HSE06 hybrid DFT gives wurtzite aluminum phosphide (space group No. 186) a calculated minimum vertical gap between the valence and conduction bands of 3.25 eV. In experiments on AlP (F-43m), the smallest direct gap is 3.62 eV (experimental value from Madelung's handbook).

HSE06 hybrid DFT predicts that Cd2Ca7Se3S6 (space group No. 164) has a calculated minimum vertical gap between the valence and conduction bands of 2.30 eV.

HSE06 hybrid DFT predicts that MnCs2Se2 (space group No. 84) has a calculated minimum vertical gap between the valence and conduction bands of 2.79 eV.

HSE06 hybrid DFT predicts that LuRbO2 (space group No. 166) has a calculated minimum vertical gap between the valence and conduction bands of 5.16 eV and a bandgap calculated with spin–orbit coupling (SOC) of 4.97 eV.

HSE06+D3 gives Au4BiSb4P7F48 (space group No. 1) a calculated minimum vertical gap between the valence and conduction bands of 5.16 eV, a bandgap calculated with spin–orbit coupling (SOC) of 5.05 eV, a ρ of 4.11 g/cm3 and a ΔE vs. competing phases of 171 meV/atom.

HSE06 hybrid DFT gives ZnBa2As2S6 (space group No. 4) a calculated minimum vertical gap between the valence and conduction bands of 2.69 eV.

HSE06 hybrid DFT gives Ra2CaH2O2 (space group I4/mmm) a calculated minimum vertical gap between the valence and conduction bands of 4.63 eV, a bandgap calculated with spin–orbit coupling (SOC) of 4.07 eV, a ρ of 6.06 g/cm3 and a ΔE vs. competing phases of 24 meV/atom.

HSE06 hybrid DFT predicts that CdMgSr2As2Se (space group No. 10) has a calculated minimum vertical gap between the valence and conduction bands of 1.86 eV and a bandgap calculated with spin–orbit coupling (SOC) of 1.76 eV.

HSE06 hybrid DFT gives iron antimonate (FeSbO4) (space group No. 13) a calculated minimum vertical gap between the valence and conduction bands of 3.76 eV, a ρ of 6.16 g/cm3 and a ΔE vs. competing phases of 15 meV/atom. When FeSbO4 (rutile, P42/mnm) is measured, the density is 6 g/cm³ (powder).

HSE06 hybrid DFT predicts that AgKTeS3 (space group No. 14) has a calculated minimum vertical gap between the valence and conduction bands of 2.73 eV.

r2SCAN meta-GGA gives Si2P3H (space group Cmc21) a calculated minimum vertical gap between the valence and conduction bands of 1.76 eV.

HSE06 hybrid DFT gives Cr10Al4O21 (space group No. 146) a calculated minimum vertical gap between the valence and conduction bands of 4.79 eV, a ρ of 4.92 g/cm3 and a ΔE vs. competing phases of 12 meV/atom.

HSE06 hybrid DFT gives Al4Zn4Cd3Se12 (space group No. 1) a calculated minimum vertical gap between the valence and conduction bands of 2.84 eV.

HSE06 hybrid DFT gives WTi2O7 (space group No. 11) a calculated minimum vertical gap between the valence and conduction bands of 3.59 eV and a bandgap calculated with spin–orbit coupling (SOC) of 2.96 eV.

HSE06 hybrid DFT predicts that rock salt silver fluoride has a calculated minimum vertical gap between the valence and conduction bands of 3.05 eV and a bandgap calculated with spin–orbit coupling (SOC) of 1.31 eV. As measured, it has a smallest direct gap of 4.63 eV (single crystal, direct transition at zone centre) and a band gap of 2.8 eV (4.8 K).

HSE06 hybrid DFT gives TlAlAs2 (space group P-4m2) a calculated minimum vertical gap between the valence and conduction bands of 0.47 eV.

r2SCAN meta-GGA predicts that AgLu7Ge4O20 (space group No. 1) has a calculated minimum vertical gap between the valence and conduction bands of 1.11 eV.

HSE06 hybrid DFT predicts that CaLaAgHgO4 (space group P2/c) has a calculated minimum vertical gap between the valence and conduction bands of 3.91 eV and a bandgap calculated with spin–orbit coupling (SOC) of 3.70 eV.

r2SCAN+rVV10 gives LaAlN2 (space group Pmmn) (no spin) a calculated minimum vertical gap between the valence and conduction bands of 0.83 eV.

r2SCANh gives molybdenum(III) oxide (Mo2O3) (space group No. 167) a calculated minimum vertical gap between the valence and conduction bands of 0.19 eV and a ρ of 7.45 g/cm3.

HSE06 hybrid DFT gives rhombohedral LaOF (space group R-3m) a calculated minimum vertical gap between the valence and conduction bands of 5.86 eV, a ρ of 6.06 g/cm3 and a ΔE vs. competing phases of -58 meV/atom. In the lab, LaOF (CaF2 type, Fm-3m) shows a density of 6 g/cm³ (X-ray density from lattice constants, X-ray diffraction).

HSE06 hybrid DFT gives yttrium arsenate (YAsO4) (space group No. 14) a calculated minimum vertical gap between the valence and conduction bands of 6.14 eV.

HSE06 hybrid DFT predicts that InAlP2 (space group Pmn21) has a calculated minimum vertical gap between the valence and conduction bands of 2.26 eV. In experiments on Al0.5In0.5P (alloy, F-43m), the smallest direct gap is 2.61 eV (film, 6e+17 carriers per cm³, p-type cladding layer in laser structure, photoreflectance).

HSE06 hybrid DFT gives Cs2K2Ge4Ta2O15 (space group No. 5) a calculated minimum vertical gap between the valence and conduction bands of 5.19 eV.

HSE06 hybrid DFT gives MgAc2GeO6 (space group No. 12) a calculated minimum vertical gap between the valence and conduction bands of 5.75 eV, a bandgap calculated with spin–orbit coupling (SOC) of 5.62 eV, a ρ of 8.82 g/cm3 and a ΔE vs. competing phases of -1 meV/atom.

HSE06 hybrid DFT gives Na2WO4 (space group Fd-3m) a calculated minimum vertical gap between the valence and conduction bands of 6.76 eV.

HSE06 hybrid DFT gives Ca4Sr4Ba4H5F19 (space group No. 156) a calculated minimum vertical gap between the valence and conduction bands of 5.03 eV, a bandgap calculated with spin–orbit coupling (SOC) of 4.91 eV, a ρ of 3.93 g/cm3 and a ΔE vs. competing phases of 39 meV/atom.

HSE06 hybrid DFT predicts that Si15C17 (space group No. 111) has a calculated minimum vertical gap between the valence and conduction bands of 2.20 eV.

HSE06 hybrid DFT gives CaInGaO4 (space group Pnma) a calculated minimum vertical gap between the valence and conduction bands of 3.91 eV, a ρ of 5.18 g/cm3 and a ΔE vs. competing phases of 20 meV/atom.

HSE06 hybrid DFT predicts that antifluorite potassium selenide has a calculated minimum vertical gap between the valence and conduction bands of 3.13 eV.

HSE06 hybrid DFT predicts that AlGa2N3 (space group No. 115) has a calculated minimum vertical gap between the valence and conduction bands of 3.33 eV and a bandgap calculated with spin–orbit coupling (SOC) of 3.33 eV. Measurements on AlGa2N3 (alloy, P63mc) find a band gap of 4.09 eV (film, photoluminescence peak).

HSE06 hybrid DFT predicts that Mo3Cd3Sr4Ba2O18 (space group No. 147) has a calculated minimum vertical gap between the valence and conduction bands of 3.82 eV.